Computed values

- 2H-SiC (space group P63mc), +0.75% biaxial strain in the (10-10) plane: GW (G0W0 from PBEsol) calculated band gap 3.07 eV [measured: unstrained SiC (2H, P63mc): band gap = 3.33 eV (indirect)]
- cubic Ba₂ZrTiO₆ (space group Fm3̄m, No. 225), started as Fm-3m: HSEsol calculated band gap 3.79 eV [measured: Ba2ZrTiO6 (alloy, Pm-3m): band gap = 3.3 eV (diffuse reflectance)]
- rhombohedral PbSi₄C₅ (space group R3m, No. 160): GGA-PBEsol calculated band gap 0.00 eV
- B4N3As (space group Amm2): rVV10 calculated band gap 0.15 eV